Simulation summary

RPBE run on YMgZn (space group P-62m) (remark: +1.80 eV on another face) finished: adsorption energy of H less that of N by RPBE = 0.88 eV
r2SCAN+rVV10 run on K2SrTa2O7 (space group I4/mmm) finished: volume = 14.2 Å³ per atom [experimental value: volume 14.42 Å³/atom (diffraction)]
r2SCAN+rVV10 run on Hf3Se (space group Cmcm), (112) surface finished: surface energy = 1.89 J/m²
r²SCAN run on CuGeAsSe (space group Pca2_1) finished: bulk modulus = 69 GPa
r2SCAN+U run on KMoO(PO4)Cl (space group P4/nmm) finished: volume = 17.0 Å³ per atom
r²SCAN run on Ba3FeNb2O9 (space group P-3m1), (001) surface finished: work function = 2.27 eV
r2SCAN+rVV10 run on Pt3P2S8 (space group P-3m1), (0001) surface finished: ionization potential = 6.28 eV
r²SCAN run on Y4TaN5 (space group I4) finished: shear modulus = 130 GPa, Young's modulus = 309 GPa